Calculated properties

1. HfTiTe₄ (space group P-3m1): r2SCAN average DOS within approximately ±0.2 eV of the Fermi level 0.323 states/eV per atom
2. NbP (space group P6₃/mmc), initially NiAs-type: r2SCAN average DOS within approximately ±0.2 eV of the Fermi level 0.383 states/eV per atom
3. corundum-type In₂O₃: LDA mean atomic volume 12.6 Å3/atom [experimental value: volume 12.61 Å³/atom (diffraction)]
4. Ru₃Co₂NiAl₆ (space group Cmmm): PET-OMat-S (machine-learned potential) mean atomic volume 12.7 Å3/atom
5. Mg₃CdO₄ (space group Pm-3m), fixed Mg₃NiO₄ cell: LAK (remark: doubtful) hole eff. mass (directional harmonic avg.) 0.585 m₀
6. CsCl-type MgPd (space group Pm-3m), +3% axial strain in the [001] direction: EAM (force field) lowest optical-branch frequency at the BZ center (negative for an imaginary mode) 273.5 cm^-1
7. rhombohedral BaTiO₃, +1% axial strain in the [0001] direction: HSE06 calculated lowest direct band-gap energy E_dir 4.588 eV [experimental value: unstrained BaTiO3 (tetragonal, P4mm): smallest direct gap 3.13 eV (single crystal, 298 K, from k^2 extrapolation, optical absorption edge)]
8. BaCaF4 (space group R-3m): HSE06@PBE calculated bandgap energy 8.63 eV
9. tetragonal CsAuCl₃ perovskite, +2.4% strain along [001], no Poisson relaxation: PBEsol (remark: doubtful) static dielectric constant ε0 17.5
10. MgCd₄ZnTe₆ (space group Cm), under biaxial strain of -0.5% in the (001) plane: PBE mean atomic volume 34.6 Å3/atom
11. ZnCdSn₂O₆ (space group R3): TASK conduction-band effective mass 0.25 m₀
12. GeCrTe₃, two-dimensional crystal, biaxial in-plane strain ε = +1.6%: LDA maximum spin magnetic moment on a single atom 2.792 μB
13. AlBN₂ (space group Amm2), under 0.5 GPa: HSE06 calculated lowest direct band-gap energy E_dir 4.019 eV
14. Ga3P2As (space group P3m1): r2SCAN mean atomic volume 21.3 Å3/atom
15. MgTiO₃ (space group C2/m): MACE-MPA-0+D3(BJ) (machine-learned potential) lowest optical-branch frequency at the BZ center (negative for an imaginary mode) 124.5 cm^-1
16. LuMn₄Al₈ (space group I4/mmm): PBE formation energy from the elements -0.34 eV per atom
17. Sc5AlN6 (space group P2/m): PBEsol minimum first-shell coordination distance d_min of N 2.135 angstrom, longest N–X distance (X = first-shell neighbor) 2.251 angstrom
18. MnFeAs (space group P4/nmm): PBEsol formation energy from the elements -0.22 eV per atom
19. Sr3Co2O5Br2 (space group I4/mmm): PBEsol mass density 5.358 g/cc, mean nearest-neighbor separation 2.253 angstrom, cell parameter a 3.824 angstrom, average of the 5 shortest interatomic distances from the Co site 1.905 angstrom
20. TiSSe (space group P3m1): PBE+D3(BJ) mean atomic volume 19.4 Å3/atom
21. CoZnO₂ (space group P3m1): LDA maximum spin magnetic moment on a single atom 2.401 μB
22. NbSe₂, two-dimensional crystal, uniaxially strained in-plane by +1%, normal to a shortest lattice vector: PBEsol average DOS within approximately ±0.2 eV of the Fermi level 0.905 states/eV per atom
23. WSn3Te8 (space group P-6m2), on the lattice of WMo3Te8: rVV10 (remark: doubtful: differences from other cells or methods may come from unequal k-meshes, smearings or other settings) bulk modulus K 68 GPa
24. PtMoTe₄ (space group P-6m2), under biaxial strain of +2% in the (0001) plane: LDA calculated bandgap energy 0.00 eV